DFT results

dialuminum trisulfide (R-3c) by DD-r²SCANH -> calculated E_gap 3.80 eV; vs measured: Al2S3 (wurtzite): band gap = 4.1 eV (298 K)
wolframite indium orthotantalate (P2/c) by r²SCAN+rVV10 -> calculated E_gap 4.27 eV
BaBe2B2O6 (Fddd) by HSE06 -> calculated E_gap 7.37 eV
InSmS3 (Pmc2_1) by HSE06 (remark: 4f levels left out) -> calculated E_gap 2.21 eV
Bi8Pt3Co (P2/m) by r²SCAN+rVV10 -> calculated E_gap 0.00 eV
Mo2SeS3 (P2_1/m) by HSE06 -> calculated E_gap 1.37 eV; vs measured: Mo2SeS3 (alloy, P63/mmc): optical gap = 1.79 eV (1 layer, photoluminescence)
barium disulfide (C2/c) by HSE06 -> calculated E_gap 2.71 eV; vs measured: BaS2 (C2/c): band gap = 2.72 eV (nanostructure, diffuse reflectance)
BeCu2GeSe4 (I-4) by HSE06 -> calculated E_gap 1.36 eV
Bi6TiO16P2 (C2) by HSE06 -> calculated E_gap 4.15 eV
AlMnFe2 (I4/mmm) by r2SCAN -> calculated E_gap 0.00 eV
CaMnF6 (R-3) by r²SCAN+U -> calculated E_gap 3.89 eV
GaAcO3 (Pm-3m) by HSE06 -> calculated E_gap 4.94 eV
pyrochlore lutetium dititanate by an optimally tuned hybrid with spin-orbit coupling -> calculated E_gap 4.68 eV
beta-gallium sesquioxide by r²SCANh -> calculated E_gap 4.03 eV; vs measured: band gap = 4.8 eV (β, 298 K)
KTbO2 (R-3m) by HSE06 (remark: 4f levels left out) -> calculated E_gap 5.47 eV
monoclinic digallium trisulfide by G0W0 with spin-orbit coupling -> calculated E_gap 3.38 eV; vs measured: band gap = 3.2 eV
Ruddlesden–Popper Ti2Nd2O5S2 by HSE06 (remark: 4f levels left out) -> calculated E_gap 2.02 eV
MoBiO4 (P2_1/c) by HSE06 -> calculated E_gap 1.47 eV
zinc-blende GeSi by G0W0 with spin-orbit coupling -> calculated E_gap 1.19 eV; vs measured: Si0.5Ge0.5 (alloy, amorphous): optical gap = 1.45 eV (film, hydrogenated a-Si,Ge:H, about 50 at.% Ge, glow discharge, Tauc plot)
Mg2Zn3SeS4 (I-4m2) by HSE06 -> calculated E_gap 3.47 eV
V2BiGdO8 (I-4m2) by HSE06 -> calculated E_gap 4.25 eV; vs measured: V2BiGdO8 (alloy, I41/amd): band gap = 2.6 eV (diffuse reflectance)
HgPb2Sb2 (R-3m) by vdW-DF3-opt2 -> calculated E_gap 0.00 eV
Zr5Rh2In4 (Pbam) by r2SCAN -> calculated E_gap 0.00 eV
GaAlO3 (Pna21) by DD-RSH-CAM with spin-orbit coupling -> calculated E_gap 7.18 eV; vs measured: GaAlO3 (alloy, R-3c): band gap = 6.45 eV (film, XPS energy-loss onset)
Ge5Te6 (C2/c), NM calculation by r2SCAN -> calculated E_gap 0.22 eV
Zn2BaO3 (Cmc2_1) by DD-r²SCANH with spin-orbit coupling -> calculated E_gap 4.55 eV
MgTe (F-43m) by r²SCAN+rVV10 -> calculated E_gap 3.10 eV; vs measured: band gap = 3.5 eV (quoted in the Experimental column of Table 1)
tetragonal mercury monoxide by HSE06 -> calculated E_gap 0.00 eV; vs measured: HgO (Pnma): band gap = 2.19 eV (photoconductivity)
Sb2SeS2 (R-3m) by HSE06+D3 -> calculated E_gap 0.69 eV; vs measured: Sb2SeS2 (alloy, Pnma): band gap = 1.42 eV (film, optical transmission)
Cd2CaSb2 (P-3m1) by HSE06 -> calculated E_gap 0.77 eV
KSi6O2N7 (Cm) by HSE06 -> calculated E_gap 5.63 eV
Sr2ZnGe2O7 (P-421m) by r²SCAN+rVV10 -> calculated E_gap 3.67 eV; vs measured: band gap = 4.31 eV (powder, 295 K, diffuse reflectance)